Within PET-MAD-S 1.6 (machine-learned potential), Ge₂Bi₂Te₅ (space group Cm) is found to have an atomic volume of 33.4 Å³ per atom.
Within DFT (LDA), Sn₂Pb₄C₃Ge₃ (space group P3m1) is found to have a density of electronic states g(E) within roughly 0.4 eV on either side of the Fermi level of 0.325 states/eV per atom.
Within DFT-HSE06, ordered YSc₀.₅In₀.₅N₂ (space group C2/m) ((100) plane strained biaxially by +2%) is found to have a computed smallest valence-to-conduction band gap at the same k-point of 2.495 eV.
ordered Mg₀.₅Zn₀.₅O (space group P4̄m2) (biaxially strained by -3% in the (001) plane, cell otherwise fixed) was studied in DFT (LDA), where its mean nearest-neighbor separation equals 1.909 Å, its distance from zinc to the closest atom in its first coordination shell equals 1.921 Å and its maximum first-shell bond length around zinc equals 1.921 Å.
Within SevenNet-0 (machine-learned potential), HfSiC₂ (space group P6₃mc) is found to have a Hill shear modulus of 68.30 GPa, an aggregate Young's modulus Y (VRH) of 183.2 GPa, a single-crystal elastic constant C11 of 313.1 GPa, a single-crystal elastic constant C12 of 146.3 GPa, a single-crystal elastic constant C13 of 145.8 GPa and a single-crystal elastic constant C33 of 244.4 GPa.
NdFeCuSi3 (space group P-6m2) was studied in DFT-PBE, where its computed E_g equals 0.00 eV.
TiSnS₄ (space group P2/m) (with the lattice vectors of HfSnS₄) was studied in rVV10, where its density of electronic states g(E) within roughly 0.2 eV on either side of the Fermi level equals 0.201 states/eV per atom.
Within DFT-PBEsol, W2MoHfSi5 (space group Cm) is found to have an atomic volume of 14.5 Å³ per atom.
Sr₂AlBiO₆ (space group Fm3̄m) was studied in DFT-PBEsol, where its atomic volume equals 12.5 Å³ per atom.
Measurements on CdSe0.4Te0.6 (alloy) find a band gap of 1.32 eV (minimum of gap versus composition). Within DFT (LDA), ordered CdSe₀.₄Te₀.₆ (space group C2/m) is found to have a computed E_g of 0.00 eV.
Within MACE-MPA-0 (machine-learned potential), Li4Rh2MgPb (space group R3m) is found to have a Hill shear modulus of 20.33 GPa, an aggregate Young's modulus Y (VRH) of 54.23 GPa, a single-crystal elastic constant C11 of 98.10 GPa, a single-crystal elastic constant C12 of 39.82 GPa, a single-crystal elastic constant C13 of 26.14 GPa and a single-crystal elastic constant C33 of 108.9 GPa.
In experiments on unstrained SiC (P63mc), the volume is 10.34 Å³/atom (diffraction). Within Tersoff (force field), 2H-SiC (space group P63mc) (-1% uniaxial strain along [0001]) is found to have an atomic volume of 10.0 Å³ per atom.